## indium oxide (In2O3) [R-3]
HSE06 results
theoretical minimum direct energy gap: 2.62 eV
theoretical SOC-corrected band gap: 2.58 eV
calculated density: 7.05 g/cm3
ΔE vs. competing phases: 42 meV/atom
measured: In2O3 (Ia-3): optical gap = 3.7 eV (roughly, the onset of strong absorption, above a weak onset, at an unstated temperature); In2O3 (bixbyite, Ia-3): band gap = 2.9 eV (direct); In2O3 (cubic, Ia-3): density = 7.117 g/cm³